formula	space group	case	measured	functional	remark	result
PNbO4	Cmcm	-	-	SevenNet-l3i5 (machine-learned potential)	doubtful: it relaxed to a cell whose proportions differ from the given one's by over 8%	volume 18.9 Å³/atom
NiCu2	P-3m1	-	-	HSE06	doubtful: it includes the strain energy of another functional's geometry	energy of formation 0.10 eV/atom
TaRh2Ga	#139	-	-	mBEEF	-	volume 14.4 Å³/atom
HfTaWMo	#35	-	-	PBEsol	-	bulk modulus 211 GPa
CaMgPd2Ge2	P-3m1	-	-	r2SCAN	-	resistivity times mean free path, ρλ (along c) 30.28 10⁻¹⁶ Ω m²
IrNiCuAl	#216	at the lattice parameters of IrPtCuAl	-	r2SCAN	-	density of states within about 0.2 eV of the Fermi level 0.449 states/eV per atom; mean Fermi velocity 4.742 10⁵ m/s; spin polarisation near the Fermi level -20.87 %; largest spin moment on one atom 0.157 μB; Drude plasma energy (mean over directions) 5.035 eV; resistivity times mean free path, ρλ (mean over directions) 12.46 10⁻¹⁶ Ω m²
In5AlN3As3	#156	-	-	HSE06	-	density of states within about 0.4 eV of the Fermi level 0.072 states/eV per atom
MnOsAl	P4/nmm	+1% uniaxial strain along [100]	-	r2SCAN	-	computed band gap 0.00 eV
AlZrZnSn	#47	-	-	PBEsol	-	phonon-limited resistivity at 300 K 20.7 μΩ cm
ordered Mo0.375W0.625	#119	-	-	PBEsol	without LO-TO splitting	top optical phonon 246 cm-1
Fe3GaAl2	#123	(001) biaxial strain, ε = -1.2%	-	PET-OMat-S (machine-learned potential)	-	volume 11.9 Å³/atom
chalcopyrite CdGeAs2	I-42d	at 2 GPa	CdGeAs2 (I-42d): highest zone-centre phonon 274 cm⁻¹ (at room temperature, by Raman scattering, on a slice of an ingot)	r2SCAN	without LO-TO splitting	top optical phonon 273 cm-1